Calculated properties

## ordered Ta₀.₅Nb₀.₅VO₃ in R3, ↑↓↑↓ spin stacking of (0001) planes
rMS-RPBEl results
remark: doubtful: the gap is so narrow that the bands may be crossed or inverted
theoretical band gap: 0.04 eV

## Ba₂PbS₃ in P3̄m1
r2SCAN results
theoretical band gap: 2.42 eV

## Lu₂O₂Se (lutetium oxyselenide) in P3̄m1
HSE06 results
theoretical band gap: 3.00 eV

## Cr₃C₂ (chrome carbide) in Cmcm, [010] axis strained uniaxially by -1.2%
HSE06 results
theoretical band gap: 0.00 eV
experiment: unstrained Cr3C2 (Pnma): band gap 0 eV (metallic, no gap)

## D022 VPt3 in I4/mmm
rev-vdW-DF2 results
theoretical band gap: 0.00 eV

## Ge₂NbTa₂Zr in P4mm
HSE06 results
theoretical band gap: 0.00 eV

## C₁₄H₉I in Pnma, pressure: 1.5 GPa
DD-RSH-CAM results
theoretical band gap: 3.98 eV

## C₁₂H₈N₂O₄ in P1̄
optB88-vdW results
theoretical band gap: 2.16 eV

## HfNb₃O₈ in R3̄m, -2% biaxial strain parallel to (0001)
LDA results
theoretical band gap: 0.00 eV

## InMn₂Rh₃ in P4/mmm, [001] axis strained uniaxially by -0.8%
PBEsol results
theoretical band gap: 0.00 eV

## AuF₆P in F4̄3m
mTASK results
theoretical band gap: 2.73 eV

## Co4P4Se3S in R3
SCAN0 results
theoretical band gap: 2.81 eV

## Ag₄Ca₅Pd in P4/mmm, [100] axis strained uniaxially by -0.5%
HSE06 results
theoretical band gap: 0.00 eV

## ScBi2O4Cl in P4/mmm
PBEsol results
theoretical band gap: 1.52 eV

## β-PbO in Pbcm, -1% uniaxial strain along [010]
HSE06 results
theoretical band gap: 2.93 eV
experiment: unstrained PbO (Pbcm): band gap 2.7 eV (at an unstated temperature)

## TeS₂ (tellurium disulfide) in P2₁2₁2₁
r2SCAN results
theoretical band gap: 1.14 eV

## Ag₂Se₃Si in Cc, fixed Ag₂SiS₃ cell
TASK results
theoretical band gap: 2.44 eV

## Ag₂GeMgTe₄ in Fmm2
HSE06 results
theoretical band gap: 0.84 eV

## CLaN₂O₂Y in P3m1
DD-r2SCANH results
theoretical band gap: 5.94 eV

## C₁₄H₁₄NiO₁₆ in P1̄
HSE06 results
theoretical band gap: 3.54 eV

## AsO₈Sc₂V in I4̄
TASK results
theoretical band gap: 3.33 eV

## CaZrSiGeO7 in P1
TPSS results
theoretical band gap: 4.86 eV

## Ag₂CoCu₂ in I4/mmm, +2% biaxial strain parallel to (001)
r2SCAN results
theoretical band gap: 0.00 eV

## Al₄Co₂Ni₃Pt₃ in Pm, pressure: 15 GPa
PBEsol results
theoretical band gap: 0.00 eV